DFT results

Mg3ScO4 [Pm-3m, no. 221]; DFT (r2SCAN); net magnetization: 0.00 μB per atom
SrPd4P3 [P4/mmm, no. 123]; DFT (r2SCAN); area-weighted mean surface energy from the Wulff construction: 0.73 J m-2; largest {hkl} Wulff area fraction: 35 %; equilibrium morphology flatness: 1.01; degree of elongation of the equilibrium particle shape: 1; degree of sphericity of the equilibrium crystal habit: 0.95; energy of formation for a particle 5 nanometres in size: -0.617 eV atom⁻¹
Fe2Co5Si [P4/mmm, no. 123]; DFT (r2SCAN); E_f: -0.23 eV atom⁻¹
Cu3Mn3Te8 [R-3m]; DFT (r2SCAN); atomic volume: 25.2 A^3/atom
IrCu3 [R-3m, no. 166]; DFT (r2SCAN); shear modulus: 86 GPa; E: 227 GPa
silver indium molybdate [C2/c, no. 15], (001) facet; DFT (r2SCAN); surface formation energy: 0.25 J m-2
beta′-MoO3 [P21/c], (001) surface; DFT (r2SCAN); r²SCAN adsorption energy of H2O: -0.86 eV
SmNi2Sn2 [P21/m, no. 11], (010) facet, no spin; DFT (r2SCAN); surface formation energy: 1.21 J m-2
calcium pyrotantalate [P21, no. 4]; hybrid DFT (HSE06); calculated min. direct gap: 4.89 eV; calculated band gap including spin-orbit coupling: 4.83 eV
Tb2RuGe2 [C2/m, no. 12]; DFT (r2SCAN); atomic volume: 20.7 A^3/atom [experiment: volume 20.61 Å³/atom (diffraction)]
Ca2Ti3O8 [C2/m]; hybrid DFT (HSE06); calculated band gap: 4.42 eV
Zr3AgN [Pm-3m, no. 221], neutral Va_N center; DFT (r2SCAN); change in net spin moment caused by a single vacancy: 0.00 μB
KAlTe2 [I4/mcm, no. 140]; DD-RSH-CAM; bandgap calculated with the DD-RSH-CAM functional: 2.98 eV
TaTe5 [Cmcm]; vdW-DF3-opt2; atomic volume: 30.4 A^3/atom
HoPt7 [Fm-3m, no. 225]; DFT (r2SCAN); ρ: 19.73 g/cm^3; signed distance to the hull of all other phases (positive above): 23 meV/atom; D(EF): 1.09 per eV per atom
Zn15Be16SnTe32 [I-4m2, no. 119]; hybrid DFT (HSE06); E_f: -0.50 eV atom⁻¹